First-principles data

crystal	symmetry	functional	remark	mean atomic volume [Å^3/atom]	measured
Be6NiZn intermetallic	R-3m	PET-OMat-S (machine-learned potential)	-	8.9	-
CaY3Bi4	P2/c	MACE-MPA-0 (machine-learned potential)	-	32.6	-
MgS	F-43m	MS1	-	22.8	MgS (Fm-3m): volume = 17.61 Å³/atom (diffraction)
Ru4SbAs3S4	P1	DFT (PBEsol)	-	16.5	-
titanium vanadium carbide Ti3VC3	Cmcm	DFT (PBEsol)	-	10.9	-
PbSi7C2	Cm	PET-MAD-S 1.6 (machine-learned potential)	-	17.4	-
IrN2	P21/c	r2SCAN meta-GGA	-	9.3	-
yttrium molybdenum nitride YMoN3	P21/m	PET-OMAD-S (machine-learned potential)	-	15.1	-
cesium lithium bromide Cs2Li3Br5	C2/m	MACE-MPA-0 (machine-learned potential)	-	32.8	-
orthorhombic In2W3O12	-	r2SCAN meta-GGA	-	18.8	volume = 18.38 Å³/atom (diffraction)
MoSSe	Pmmn	HSE06+D3	-	18.9	-
Ti4Zn2AlGa5 intermetallic	Cm	PET-OMAD-S (machine-learned potential)	-	15.0	-
Sc2Hf3ZrZn6 intermetallic	I4mm	r2SCAN meta-GGA	-	18.0	-
Hf2PtSe4TeS	Cm	rev-vdW-DF2	-	23.9	-
rhodium antimonide RhSb2	P21/c	r2SCAN meta-GGA	-	22.1	volume = 21.58 Å³/atom (diffraction)
BeSnPSb	Cc	DFT (PBEsol)	-	23.2	-
zinc indium selenide Zn3In2Se6	R3	BEEF-vdW	-	27.2	-
Pt2Ni2CuRu3 intermetallic	I4mm	r2SCAN meta-GGA	-	13.0	-
CdGePAs	I212121	r2SCAN meta-GGA	-	23.8	-
BaSrNiF6	P3m1	r2SCAN meta-GGA	-	13.5	-
TeO2	Fdd2	HSE06 hybrid DFT	-	16.4	TeO2 (P41212): volume = 14.70 Å³/atom (diffraction)
CdSn3Se4	R-3m	PET-OMAD-S (machine-learned potential)	-	25.3	-
lead hafnium oxide PbHfO3	Ima2	DFT (PBEsol)	-	14.9	PbHfO3 (Pbam): volume = 14.10 Å³/atom (100 K, diffraction)
AlIn3S4	Pm	PET-MAD-S 1.6 (machine-learned potential)	doubtful: it relaxed to a cell whose proportions differ from the given one's by over 8%	24.4	-
Ca2AgN	Cmcm	vdW-DF-C09	-	19.6	-
TiAlBrCl5	P1	DFT (PBEsol)	-	21.6	-
CsHg2TlTe2Se2	C2	PET-MAD-S 1.6+D3(BJ) (machine-learned potential)	-	37.6	-
Ti3Ir2NiGaSi2	Amm2	MACE-MPA-0 (machine-learned potential)	-	14.2	-
Ta8Ir intermetallic	I4/mmm	DFT (PBEsol)	-	17.1	-
Sn3Mg2Se2Te3	Immm	HSE06 hybrid DFT	-	27.9	-
potassium lithium palladium chloride KLiPdCl6	P312	PET-OMat-S (machine-learned potential)	-	27.8	-
Bi2GeO5	Cmc21	MACE-MPA-0 (machine-learned potential)	-	15.2	volume = 14.46 Å³/atom (diffraction)